Calculations on hexagonal La₂O₃ (space group P3̄m1) with GW (G0W0@PBE) yield a calculated direct gap E_g,dir of 5.625 eV. Experiment gives La2O3 (C-form, Ia-3) an optical gap of 5.6 eV (film, onset of strong absorption, UV absorption edge).

With PBEsol, we obtain for Li₇NbO₆ (space group R3) ((101̄0) biaxial strain, ε = +3%) (remark: doubtful) a m_e* of 2.60 m_0.

With GLLB-SC, we obtain for ordered Cd₀.₅Zn₀.₅S₀.₇₅Se₀.₂₅ (space group P3m1) ((0001) in-plane biaxial strain of +3%, no out-of-plane cell relaxation) a calculated direct gap E_g,dir of 1.819 eV.

Calculations on Hf2Nb2CN3 (space group Pm) (+1.5% biaxial strain in the (001) plane) with SCAN yield a D(E) averaged from about 0.2 eV below to about 0.2 eV above E_F of 0.259 states/eV per atom.

Calculations on diamond-cubic Ge (space group Fd3̄m) with r2SCAN yield a calculated direct gap E_g,dir of 0.347 eV.

With PET-OMat-S (machine-learned potential), we obtain for CrN (space group I4/mmm) (applied [110]–[001] shear of +0.75%) a strain energy per atom of 0.137 meV/atom and a σ_shear of 0.756 GPa.

With LDA+U, we obtain for FeHS₂ (space group P1̄) (at a pressure of 6 GPa) a calculated bandgap of 0.0 eV.

Calculations on AlCu₂O₄Sc (space group P3̄m1) with mBJ yield a m_e* of 0.68 m_0.

Calculations on NiO₆P₂ (space group P1̄) with PBEsol yield a heat of formation of -1.8 eV atom⁻¹.

Calculations on AgGaMgPt (space group F4̄3m) (at a pressure of 4 GPa) with TPSS yield a volume of 16 Å^3/atom.

With HSE06, we obtain for Ga4Se3S (space group P3m1) a calculated bandgap of 1.9 eV.

With PBEsol, we obtain for tetragonal BaO₃Ti (space group P4mm) (-1.5% uniaxial strain parallel to [001]) (remark: doubtful) a harmonic mean of the directional hole effective masses of 1.196 m_0.

With MACE-MPA-0 (machine-learned potential), we obtain for CoIrRuW (space group Pmmm) (uniaxial strain ∥ [100]: +1.5%, transverse dimensions constant) a strain energy per atom of 4.334 meV/atom and an axial stress under uniaxial loading (tensile positive) of 6.923 GPa.

Calculations on CaIrO3 (space group Cmcm) (+0.5% biaxial strain in the (001) plane) with PBE yield an a-axis length of 3.225 angstrom, a b-axis length of 9.901 angstrom, a length of lattice vector c of 7.335 angstrom, a ρ of 7.948 g/cm³, a mean nearest-neighbour (NN) spacing of 2.089 angstrom and a shortest Ca–neighbor distance in the first coordination shell of 2.331 angstrom. Experimentally, CaIrO3 (Cmcm) has a = 3.143, b = 9.857, c = 7.292 Å (on the paper's own axes).

Calculations on ordered InTe₀.₂₅Se₀.₂₅S₀.₅ (space group P3m1) (P3m1 atomic arrangement with 25% mixed pairs) with LDA (remark: doubtful: it includes the strain energy of another functional's geometry) yield an E_rel (reference: P3m1 ordering, 12% unlike pairs) of 0.589 meV/atom.

Calculations on CrVO4-type FeO₄V (applied [010]–[001] shear of +2.25%) with PBEsol yield a net spin moment of 0.8 Bohr magnetons per atom.

Calculations on Ta2O5 (space group Cmmm) with PBE yield a volume of 14 Å^3/atom. When Ta2O5 (Pmmm) is measured, the volume is 12.73 Å³/atom (diffraction).

Calculations on AsIn₃PSb (space group P3m1) with MACE-MPA-0 (machine-learned potential) yield a volume of 31 Å^3/atom.

With PBE+D3(BJ), we obtain for SSb₂Te₂ (space group R3m) ((0001) biaxial strain, ε = +1.5%) a lattice strain perpendicular to the (0001) planes of -1.688 %.

With PBE+U, we obtain for perovskite F₃MnRb a bulk elastic modulus of 64 GPa. Experiment gives it a bulk modulus of 68 GPa (cubic perovskite, adiabatic).

With PBE, we obtain for AgAuTa₂ (space group Pmmm) a D(E) averaged from about 0.2 eV below to about 0.2 eV above E_F of 0.778 states/eV per atom and an average Fermi velocity of 4.812 10⁵ m/s.

Calculations on B2 RuSi with PW91 (remark: without LO-TO splitting) yield a maximum zone-center phonon frequency (no LO-TO splitting) of 211 1/cm.

Calculations on Li2CaMn3O8 (space group R-3m) with PBE yield a net spin moment of 0.6 Bohr magnetons per atom.

With PBEsol, we obtain for B1 InN ((001) in-plane biaxial strain of -2.25%, no out-of-plane cell relaxation) a calculated bandgap of 0.3 eV. As measured, unstrained InN (P63mc) has a band gap of 0.7 eV (photoluminescence).

With rSCAN, we obtain for Ag₅CuSn₂ (space group Pmm2) (remark: doubtful: it includes the strain energy of another functional's geometry) a heat of formation of 0.1 eV atom⁻¹.

With r2SCAN, we obtain for AlAs₃GaIn (space group Cm) a volume of 25 Å^3/atom.

Calculations on MoPtSi₄Ti₂ (space group Pm) ((001) biaxial strain, ε = +2%) with r2SCAN yield an a-axis length of 4.917 angstrom, a b-axis length of 3.814 angstrom, a length of lattice vector c of 6.309 angstrom, a ρ of 7.045 g/cm³, a mean nearest-neighbour (NN) spacing of 2.442 angstrom and a shortest Mo–neighbor distance in the first coordination shell of 2.540 angstrom.

With LAK, we obtain for FePt₃ (space group P4/mmm) a net spin moment of 0.0 Bohr magnetons per atom. Experimentally, FePt3 (disordered fcc, Fm-3m) has a saturation moment per atom of 1 μB (disordered by cold working, low temperature).

With SevenNet-0 (machine-learned potential), we obtain for Ca₂Hg₃Si (space group R3̄m) a bulk elastic modulus of 43 GPa.

With PBE, we obtain for Al₃CoTaTi (space group Amm2) a volume of 15 Å^3/atom.

Calculations on Cd3Zn5 (space group Pmm2) with LDA (VWN) yield a D(E) averaged from about 0.2 eV below to about 0.2 eV above E_F of 0.273 states/eV per atom.

Calculations on BC₂Ge₂ (space group I4/mmm) with PBEsol yield a ρ of 5.018 g/cm³, a mean nearest-neighbour (NN) spacing of 1.657 angstrom, an a-axis length of 3.497 angstrom, a length of lattice vector c of 9.743 angstrom and an average of the 5 shortest interatomic distances from the Ge site of 2.378 angstrom.